When KGdBeSe₃ (potassium gadolinium beryllium selenide) (Cmcm, No. 63) is calculated with r2SCAN+rVV10, the V/N is 26.1 A^3/atom.
We ran DFT (r2SCAN) on SrCaCu₂Zn₂ intermetallic (P3̄m1, No. 164) and found that its V/N is 22.0 A^3/atom.
When O₈PtS₂Tl (C2/m, No. 12) is calculated with DFT (r2SCAN), the V/N is 15.1 A^3/atom.
When Ho₄NiGa₁₂ intermetallic (Im3̄m, No. 229) is calculated with DFT (r2SCAN), the V/N is 17.9 A^3/atom.
When CsLi₇O₁₄P₄ (P1̄, No. 2) is calculated with DFT (r2SCAN), the V/N is 12.0 A^3/atom. As measured, CsLi7O14P4 (P-1) has a volume of 12.04 Å³/atom (293 K, diffraction).
We ran r2SCAN+rVV10 on Ca₂I₂S (R3̄m, No. 166) and found that its V/N is 32.1 A^3/atom.
When Co (P6/mmm, No. 191) is calculated with DFT (r2SCAN), the V/N is 10.8 A^3/atom. As measured, Co (Fm-3m) has a volume of 11.17 Å³/atom (diffraction).
We ran r2SCAN+U on Cs2UW3O12 (P2/m) and found that its V/N is 16.4 A^3/atom.
We ran r2SCAN+U on CrFO₄S (P1̄, No. 2) and found that its V/N is 11.7 A^3/atom.
We ran DFT (r2SCAN) on NbO₉Te₃ (Cc, No. 9) and found that its V/N is 15.0 A^3/atom.
When BrCl₅HfRb₂ (I4mm, No. 107) is calculated with r2SCAN+rVV10, the V/N is 28.9 A^3/atom.
When C₂H₄AgN₅O₅ (Cc, No. 9) is calculated with r2SCAN+rVV10, the V/N is 9.7 A^3/atom. In the lab, it shows a volume of 10.25 Å³/atom (298 K, diffraction).
We ran r2SCAN+U+rVV10 on K3MgMn2Cl9 (P-3m1) and found that its V/N is 24.6 A^3/atom.
When Gd₂OsB₆ (gadolinium osmium boride) (Pbam, No. 55) is calculated with DFT (r2SCAN), the V/N is 10.9 A^3/atom.
We ran r2SCAN+rVV10 on CH6N6O (P21/c) and found that its V/N is 8.0 A^3/atom. In experiments on it, the volume is 8.50 Å³/atom (298 K, diffraction).
When C₁₀H₂N₄O₈Pb₃ (C2/c, No. 15) is calculated with r2SCAN+rVV10, the V/N is 12.9 A^3/atom. As measured, it has a volume of 13.23 Å³/atom (273 K, diffraction).
When LiAg2IrF8 (P2/m) is calculated with r2SCAN+rVV10, the V/N is 13.7 A^3/atom.
We ran DFT (r2SCAN) on YRhAu₂ intermetallic (P4/mmm, No. 123) and found that its V/N is 18.1 A^3/atom.
When BaMn₄Se₈ (barium manganese selenide) (R3̄m, No. 166) is calculated with r2SCAN+rVV10, the V/N is 27.3 A^3/atom.
We ran r2SCAN+rVV10 on ordered Hg₀.₂₅Cd₀.₇₅Cl₂ (R3̄m, No. 166) and found that its V/N is 24.9 A^3/atom.
When VCrNi₆ intermetallic (Amm2, No. 38) is calculated with DFT (r2SCAN), the V/N is 11.1 A^3/atom.
We ran DFT (r2SCAN) on LaYMg₆ intermetallic (R3̄m, No. 166) and found that its V/N is 25.4 A^3/atom.
When Pr₄Pd₁₀In₂₁ intermetallic (C2/m, No. 12) is calculated with DFT (r2SCAN), the V/N is 21.5 A^3/atom. In experiments on it, the volume is 20.92 Å³/atom (diffraction).
We ran r2SCAN+rVV10 on Pb2ScAlSe5 (Cmc21) and found that its V/N is 25.6 A^3/atom.
When SrPtZnGe2 (I-4m2) is calculated with DFT (r2SCAN), the V/N is 19.7 A^3/atom.
We ran r2SCAN+rVV10 on C₂₀H₁₄CdN₁₆S₂ (P1̄, No. 2) and found that its V/N is 10.7 A^3/atom.
We ran DFT (r2SCAN) on Fr₃ZnF₆ (francium zinc fluoride) (Fm3̄m, No. 225) and found that its V/N is 21.6 A^3/atom.
When YV₂Pd₉ intermetallic (P4/mmm, No. 123) is calculated with DFT (r2SCAN), the V/N is 15.4 A^3/atom.
We ran r2SCAN+rVV10 on Ba₆I₃RhTe₂ (C2/m, No. 12) and found that its V/N is 41.6 A^3/atom.
When PbUO₄ (lead uranium oxide) (Pbcm, No. 57) is calculated with DFT (r2SCAN), the V/N is 15.3 A^3/atom.
When NbS3 (P21/m) is calculated with r2SCAN+rVV10, the V/N is 18.2 A^3/atom.
We ran DFT (r2SCAN) on Gd₂Cu₂Tl intermetallic (Cmmm, No. 65) and found that its V/N is 22.0 A^3/atom.